Ge3Si3N8 [P-6], Sb substituting for Si, 1 in 6 by r2SCAN meta-GGA → cell length a 7.932 Å, unit-cell parameter c 3.065 Å, average nearest-neighbor distance at the 4-coordinate dopant site 2.034 Å, relative change in volume per atom 4.249 %
In2Sr [Cmcm, orthorhombic] by DFT (PBE) → cell length a 5.092 Å, lattice parameter b 8.820 Å, unit-cell parameter c 8.130 Å
RhTi [R-3m, rhombohedral] by DFT (PBEsol) → cell length a 2.927 Å, unit-cell parameter c 12.04 Å, D_calc 8.403 g cm⁻³, mean NN distance 2.624 Å, shortest nearest-neighbor distance 2.624 Å; vs measured: RhTi (phase not stated): density 8.31 g/cm³
monoclinic lanthanum tantalate by r2SCAN meta-GGA → cell length a 7.677 Å, lattice parameter b 5.576 Å, unit-cell parameter c 7.818 Å; vs measured: a = 7.701, b = 5.561 Å (monoclinic P21/c, ceramic, powder XRD, on the paper's own axes)
Li2O [Fm-3m] by DFT (PBEsol) → cell length a 4.582 Å; vs measured: a = 4.628 Å (antifluorite)
InGaSeTe [R3m], I substituting for Te, under -1.5% of biaxial strain in the (0001) plane (on the ordered crystal's own axes), 14.3% I by PBE+D3(BJ) → cell length a 3.999 Å, unit-cell parameter c 25.09 Å, average nearest-neighbor distance at the 3-coordinate dopant site 2.829 Å, relative change in volume per atom 0.179 %
BN3Zn3 [P4/mmm, tetragonal] by DFT (PBE) → cell length a 3.068 Å, unit-cell parameter c 7.993 Å
Mg2S3Se3SnZn3 [P31m, trigonal] by DFT (PBE) → cell length a 6.965 Å, unit-cell parameter c 7.063 Å
CdPSe3 [R-3, rhombohedral] by r2SCAN+D3(BJ) → cell length a 6.516 Å, unit-cell parameter c 20.19 Å, D_calc 5.104 g cm⁻³, mean NN distance 2.315 Å, P–neighbour distance averaged over the 4 closest atoms 2.208 Å; vs measured: a = 6.49 Å (rhombohedral), density 5.03 g/cm³ (rhombohedral, experimental density)
ordered In0.75Ga0.25Se [P3m1, trigonal], Ge_In (site 2 of 3), with 8.33% germanium by PBE+D3(BJ) → cell length a 3.955 Å, unit-cell parameter c 16.55 Å, average nearest-neighbor distance at the 4-coordinate dopant site 2.562 Å, relative change in volume per atom 0.039 %
In2GaTe2Se [P3m1] by r2SCAN meta-GGA → cell length a 4.253 Å, unit-cell parameter c 10.40 Å, D_calc 6.457 g cm⁻³, mean NN distance 2.968 Å, shortest nearest-neighbor distance 2.878 Å
AuIrSn2Zr2 [R3m, rhombohedral], Fe_Ir, substitution level 1/4 by DFT (PBEsol) → cell length a 4.494 Å, unit-cell parameter c 21.91 Å, average nearest-neighbor distance at the 8-coordinate dopant site 2.645 Å, relative change in volume per atom -1.153 %